Calculated properties

Q: What does r2SCANh give for Bi$_{3}$AgO$_{6}$ (P2/m, monoclinic) (remark: without LO-TO splitting)?
A: The top optical phonon is 592 cm-1.

Q: What does HSE06 hybrid DFT give for GeHgO8P2 (C2/m) (remark: without LO-TO splitting)?
A: The top optical phonon is 1176 cm-1.

Task: estimate the r2SCAN+rVV10 result for SiS$_{2}$ (P2$_{1}$/c, monoclinic) (remark: without LO-TO splitting).
Answer: top optical phonon 603 cm-1
As measured, SiS2 (bulk chain structure of edge-sharing tetrahedra, Ibam) has a highest zone-centre phonon of 630 cm⁻¹ (Raman).

Q: What does PBE0 give for Na2MgHf(PO4)2(SO4) (Cc) (remark: without LO-TO splitting)?
A: The top optical phonon is 1316 cm-1.

Task: estimate the r2SCANh result for Ga$_{5}$La$_{3}$O$_{12}$ (Ia-3d, cubic) (remark: without LO-TO splitting).
Answer: top optical phonon 713 cm-1

Task: estimate the HSEsol result for Al$_{5}$As$_{3}$S$_{3}$ (Pmm2, orthorhombic) (remark: without LO-TO splitting).
Answer: top optical phonon 525 cm-1

Task: estimate the r2SCAN meta-GGA result for Sc$_{2}$MgO$_{4}$ (Fd-3m, cubic) (remark: without LO-TO splitting).
Answer: top optical phonon 631 cm-1

Q: What does r2SCANh give for Na$_{3}$GeTe$_{3}$ (P2$_{1}$/c, monoclinic) (remark: without LO-TO splitting)?
A: The top optical phonon is 276 cm-1.